According to LDA, bismuth pyrotitanate (#227) has an average volume per atom of 12.1 Å3/atom.

According to Stillinger-Weber (force field), Hg6Se5Te (P3m1) has an average volume per atom of 29.0 Å3/atom.

In the lab, Ge (Fd-3m) shows a volume of 22.64 Å³/atom (298 K, diffraction). According to GFN1-xTB (tight binding), β-tin germanium has an average volume per atom of 19.2 Å3/atom.

Experiment gives unstrained In2Pt (Fm-3m) a volume of 21.48 Å³/atom (diffraction). According to r2SCAN, damiaoite (In₂Pt) (+2% (001) biaxial strain) has an average volume per atom of 22.3 Å3/atom.

According to PBEsol, Al₉NbTa₂ (#69) has an average volume per atom of 15.8 Å3/atom.

At the PBE level, ZnSiP2 (P3m1) shows an average volume per atom of 19.6 Å3/atom.

At the PBEsol level, GaInS₆Sc₂ (#187) shows an average volume per atom of 21.6 Å3/atom.

According to PBEsol, NbV (#65) has an average volume per atom of 15.3 Å3/atom.

At the r2SCAN level, AlN₄Sc₂Y (#25) shows an average volume per atom of 11.6 Å3/atom.

At the PET-OMat-S (machine-learned potential) level, As₂Cr₂Sr (#139) (+2.4% [001] uniaxial strain) (remark: doubtful: it relaxed to a cell whose proportions differ from the given one's by over 8%) shows an average volume per atom of 20.7 Å3/atom.

Measurements on ZnCO3 (R-3c) find a volume of 9.39 Å³/atom (diffraction). At the RPBE level, calcite-type zinc carbonate shows an average volume per atom of 10.2 Å3/atom.

Measurements on unstrained Y (P63/mmc) find a volume of 33.18 Å³/atom (diffraction). According to MEAM (force field), hexagonal close-packed yttrium (-0.75% [112̄0] uniaxial strain) has an average volume per atom of 33.1 Å3/atom.

At the SevenNet-l3i5+D3(BJ) (machine-learned potential) level, Ge₂N₄Si (#11) shows an average volume per atom of 11.8 Å3/atom.

According to r2SCAN+D3(BJ), SSeW (#160) (remark: doubtful) has an average volume per atom of 19.2 Å3/atom.

In the lab, WSe2 (P63/mmc) shows a volume of 20.26 Å³/atom (diffraction). According to rev-vdW-DF2, 2H-tungsten diselenide has an average volume per atom of 20.6 Å3/atom.

Measurements on Fe (Fm-3m) find a volume of 11.89 Å³/atom (diffraction). At the PBE level, fcc iron (#225) (remark: not the ground state) shows an average volume per atom of 10.5 Å3/atom.

In the lab, KZnF3 (Pm-3m) shows a volume of 13.29 Å³/atom (diffraction). At the MACE-MPA-0 (machine-learned potential) level, perovskite potassium zinc fluoride (#221) shows an average volume per atom of 14.2 Å3/atom.

Measurements on FeCO3 (R-3c) find a volume of 9.75 Å³/atom (diffraction). At the PET-OMat-S (machine-learned potential) level, calcite-type iron carbonate (remark: not the ground state) shows an average volume per atom of 10.2 Å3/atom.

According to PET-OMAD-S (machine-learned potential), Ag₂Hg (#191) has an average volume per atom of 18.1 Å3/atom.

At the PBE level, S₅SeSn₄Te₂ (#8) (+1.5% (010) biaxial strain) shows an average volume per atom of 28.3 Å3/atom.

According to PBE, Fe₄Ge₄Sc₃ (#71) has an average volume per atom of 15.7 Å3/atom.

According to LDA, Hf6C5 (C2/m) has an average volume per atom of 13.0 Å3/atom.

As measured, unstrained TiO2 (P42/mnm) has a volume of 10.39 Å³/atom (diffraction). At the GFN1-xTB (tight binding) level, rutile titanium dioxide (+0.75% (001) biaxial strain) shows an average volume per atom of 9.4 Å3/atom.

At the r2SCAN level, zinc-blende aluminum phosphide (#216) (-2% (001) biaxial strain) shows an average volume per atom of 20.1 Å3/atom.

At the PBEsol level, InGa3As3Bi (Amm2) (at 1 GPa) shows an average volume per atom of 25.7 Å3/atom.

Experiment gives MnS (F-43m) at ambient pressure a volume of 21.95 Å³/atom (diffraction). According to PET-OMat-S (machine-learned potential), manganese sulfide (#194) (external pressure of 5 GPa) has an average volume per atom of 14.1 Å3/atom.

According to PBE, In₄NP₂Sb (#115) has an average volume per atom of 25.5 Å3/atom.

At the BLYP level, Cd3HgS3Se (P3m1) shows an average volume per atom of 29.0 Å3/atom.

Measurements on unstrained GaN (P63mc) find a volume of 11.52 Å³/atom (diffraction). According to PBE, gallium nitride (-1% (0001) biaxial strain) has an average volume per atom of 11.7 Å3/atom.

At the PBEsol level, CrCoB2 (Pmn21) shows an average volume per atom of 7.9 Å3/atom.

At the PET-OMat-S (machine-learned potential) level, LiPSe2 (C2/m) shows an average volume per atom of 21.6 Å3/atom.

According to PBE, Mo₃Ni (#221) has an average volume per atom of 14.6 Å3/atom.